We ran DFT (r2SCAN) on Li2GeWO6 (C2, No. 5) and found that its formation energy from the elements is -2.2 eV/atom.
We ran DFT (r2SCAN) on CeFe8Rh4 (I4/mmm) and found that its density is 8.68 g/cm3, its formation energy ΔEcp relative to the most competing phases is 165 meV/atom, its cohesion energy is 4.96 eV/atom and its D(EF) is 0.75 per eV per atom.
We ran DFT (PBE) on Ir2SnB2 (Fddd) and found that its density is 11.63 g/cm3, its cohesion energy is 6.14 eV/atom and its D(EF) is 0.34 per eV per atom.
We ran DFT (r2SCAN) on La4BiO4Br (C2/c, No. 15) and found that its density is 6.72 g/cm3 and its cohesion energy is 6.12 eV/atom.
When K2Np4O13 (I4/mmm) is calculated with DFT (r2SCAN), the calculated Eg^dir is 0.57 eV.
We ran hybrid DFT (HSE06) on Ba3P4 (Fdd2) and found that its calculated band gap is 1.1 eV.
We ran r2SCAN+U on Sr2FeAlO5 (Ima2, No. 46) and found that its density is 4.88 g/cm3.
We ran DFT (r2SCAN) on lithium strontium vanadate (LiSrVO4) (Pna2_1, No. 33) and found that its formation energy from the elements is -2.9 eV/atom.
We ran DFT (r2SCAN) on Li3Hg (P6/mmm, No. 191) and found that its average volume per atom is 18 Å³ per atom. When Li3Hg (Fm-3m) is measured, the volume is 17.65 Å³/atom (diffraction).
When Ti7Ta2C6 (R-3, No. 148) is calculated with DFT (r2SCAN), the formation energy ΔEcp relative to the most competing phases is 63 meV/atom and the D(EF) is 0.69 per eV per atom.
When LuFe2Si2 (Pbcm, No. 57) is calculated with DFT (r2SCAN), the formation energy from the elements is -0.5 eV/atom.
When ReO2 (Pbcn) is calculated with DFT (r2SCAN), the formation energy from the elements is -1.6 eV/atom. Measurements on it find a formation enthalpy of -445.2 kJ/mol (at 298 K, by a solid-electrolyte electrochemical cell).
We ran DFT (r2SCAN) on YNi4Si2 (I4/mcm, No. 140) and found that its average volume per atom is 13 Å³ per atom.
When CsNaCd2Te3 (P222_1, No. 17) is calculated with r2SCAN+rVV10, the average volume per atom is 35 Å³ per atom.
When Na2SiN2 (Ibam) is calculated with hybrid DFT (HSE06), the average volume per atom is 12 Å³ per atom.
When K3Cu3Si2O7 (R32, No. 155) is calculated with DFT (r2SCAN), the average volume per atom is 16 Å³ per atom.
When ordered PtTe1.5Se0.5 (P-3m1, No. 164) is calculated with hybrid DFT (HSE06), the calculated band gap is 0.0 eV.
When Sr3Cr2W2O12 (R3m) is calculated with DFT (r2SCAN), the density is 6.60 g/cm3, the formation energy ΔEcp relative to the most competing phases is 29 meV/atom and the cohesion energy is 6.06 eV/atom.
We ran DFT (r2SCAN) on YNi2Si (Pnma, No. 62) and found that its average volume per atom is 15 Å³ per atom.
When BeV2SiO8 (P-4, No. 81) is calculated with DFT (r2SCAN), the formation energy from the elements is -2.7 eV/atom.
We ran r2SCAN+rVV10 on platinum difluoride (PtF2) (Immm, No. 71) (remark: the magnetic order is undecided) and found that its net spin moment is 0.0 μ_B/atom.
When SrIr2Be2 (I4/mmm, No. 139) is calculated with DFT (PBE), the formation energy from the elements is -0.2 eV/atom.
When chalcopyrite NaPN2 is calculated with DFT (PBE), the formation energy from the elements is -0.6 eV/atom.
We ran DFT (PBE) on w-boron nitride (P6_3mc, No. 186) and found that its average volume per atom is 6 Å³ per atom. Experimentally, BN (F-43m) has a volume of 5.91 Å³/atom (diffraction).